DFT results

compound, space group, functional, calculated band gap [eV], measured
C17H12FNO, P-1, hybrid DFT (HSE06), 3.51, -
CaPd2As2, P4/nmm, hybrid DFT (HSE06), 0.00, "CaPd2As2 (ThCr2Si2 type, collapsed tetragonal, I4/mmm): band gap 0 eV (a metal, no gap)"
TaIr3Ba4O12, R-3m, hybrid DFT (HSE06), 1.29, -
ThRa2S4, Pbam, hybrid DFT (HSE06), 3.47, -
Ga9Ni2Sr, P6/mmm, DFT (r2SCAN), 0.00, -
MgTlP, R-3m, hybrid DFT (HSE06), 0.00, -
ZnSrS2, Pnma, hybrid DFT (HSE06), 3.73, -
CePtSi, I41md, DFT (r2SCAN), 0.00, "band gap 0 eV (a metal, no gap)"
MgKHBr2, P4/mmm, hybrid DFT (HSE06), 3.87, -
Li2CdSn, Fm-3m, hybrid DFT (HSE06), 0.00, -
InIBr, C2, hybrid DFT (HSE06), 2.72, -
C17H18O3, P-1, hybrid DFT (HSE06), 3.45, -